rhombohedral Li<sub>2</sub>TaNbO<sub>6</sub> (R-3, No. 148) was studied in DFT-PBE, where its calculated electronic band gap equals 2.78 eV. Ga3AlO6 (Cm) (+1% biaxial strain in the (100) plane) was studied in GW (G0W0@PBEsol), where its calculated electronic band gap equals 4.32 eV. As measured, Al0.5Ga1.5O3 (alloy, monoclinic beta, C2/m) has a band gap of 5.15 eV (film, XPS energy loss onset). Within r2SCAN+D3(BJ), hexagonal ordered AlTe<sub>0.5</sub>Se<sub>0.5</sub> (P6<sub>3</sub>mc, No. 186) is found to have a calculated electronic band gap of 1.25 eV. Within GLLB-SC, hexagonal ordered Si<sub>0.5</sub>Ge<sub>0.5</sub> (P6<sub>3</sub>mc, No. 186) is found to have a calculated electronic band gap of 0.91 eV. Measurements on Si0.5Ge0.5 (alloy, amorphous) find an optical gap of 1.43 eV (film, hydrogenated a-Si,Ge:H, about 50 at.% Ge, magnetron sputtered, Tauc plot). Within mBJ, zinc-blende aluminum arsenide (shear strain of +1.5% between the [001] and [110] directions) is found to have a calculated electronic band gap of 2.16 eV. In the lab, unstrained AlAs (F-43m) shows a band gap of 2.16 eV (approximate). orthorhombic SrSc<sub>2</sub>TiO<sub>6</sub> (Imm2, No. 44) was studied in DFT-HSE06, where its calculated electronic band gap equals 4.46 eV. Within HSE06@PBE, monoclinic ordered ZnS<sub>0.5</sub>Se<sub>0.5</sub> (Cm, No. 8) is found to have a calculated electronic band gap of 2.79 eV. Within DFT-PBE, monoclinic Y<sub>2</sub>TaAsO<sub>8</sub> (Cm, No. 8) (-3% biaxial strain parallel to (100), zero out-of-plane strain) is found to have a calculated electronic band gap of 2.96 eV. Within HSEsol, PbSb2O6-type calcium metaantimonate is found to have a calculated electronic band gap of 4.47 eV. Experimentally, CaSb2O6 (P-31m) has a band gap of 3.6 eV (layered structure). monoclinic Hf<sub>3</sub>Zr<sub>3</sub>N<sub>4</sub>O<sub>6</sub> (Cm, No. 8) (uniaxial [010] strain of +3%, laterally clamped) was studied in TPSS, where its calculated electronic band gap equals 2.95 eV. orthorhombic ordered WGe<sub>0.6</sub>Si<sub>1.4</sub> (Fmm2, No. 42) (+2.25% biaxial strain parallel to (001), zero out-of-plane strain) was studied in DFT-PBE, where its calculated electronic band gap equals 0.00 eV. trigonal GaAl<sub>2</sub>N<sub>3</sub> (P3m1, No. 156) (shear strain of +3% between the [11-20] and [1-100] directions) was studied in HSE06@PBE, where its calculated electronic band gap equals 4.19 eV. Experiment gives GaAl2N3 (alloy, P63mc) a band gap of 4.87 eV (film, optical transmittance and reflectance). GeSi9 (I-4m2) (+1.6% uniaxial strain along [100]) was studied in optB88-vdW, where its calculated electronic band gap equals 0.44 eV. rhombohedral Mn<sub>2</sub>ZrTiO<sub>6</sub> (R3, No. 146) (+1.2% equibiaxial strain in (0001)) was studied in DFT-PBEsol (remark: not the ground state), where its calculated electronic band gap equals 0.47 eV. Within mBJ, orthorhombic lithium sulfide (Pnma, No. 62) is found to have a calculated electronic band gap of 5.18 eV. Within DFT-PBEsol, ZnSnSb2 (I-42d) (at 1 GPa) is found to have a calculated electronic band gap of 0.00 eV. Experiment gives ZnSnSb2 (chalcopyrite, I-42d) at ambient pressure a band gap of 0.4 eV. rhombohedral CdPtF<sub>6</sub> (R-3, No. 148) was studied in HSE06@PBE, where its calculated electronic band gap equals 4.36 eV. Within DFT-PBE, CsCl-type ruthenium monosilicide (external pressure of 6 GPa) is found to have a calculated electronic band gap of 0.00 eV. Measurements on RuSi (P213) at ambient pressure find a band gap of 0.26 eV (electrical transport). monoclinic Ga<sub>2</sub>AlSb<sub>3</sub> (Cm, No. 8) (atomic ordering with Cm symmetry) was studied in SCAN, where its calculated electronic band gap equals 0.28 eV. Within WC, trigonal Sn<sub>2</sub>Zn<sub>2</sub>S<sub>3</sub>Se (P3m1, No. 156) is found to have a calculated electronic band gap of 0.56 eV. Within DFT-PBE, rhombohedral Al<sub>3</sub>Ga<sub>4</sub>As<sub>7</sub> (R3m, No. 160) is found to have a calculated electronic band gap of 0.60 eV. Within DFT-r2SCAN, trigonal InGa<sub>2</sub>SbBi<sub>2</sub> (P3m1, No. 156) (-0.75% equibiaxial strain in (0001)) is found to have a calculated electronic band gap of 0.00 eV. trigonal Na<sub>3</sub>AsP<sub>2</sub>H<sub>18</sub> (P-3m1, No. 164) (-1.5% equibiaxial strain in (10-10)) was studied in DFT-HSE06, where its calculated electronic band gap equals 0.89 eV. alpha-SnS (Pnma) was studied in DFT-HSE06, where its calculated electronic band gap equals 1.26 eV. In experiments on it, the band gap is 1.1 eV.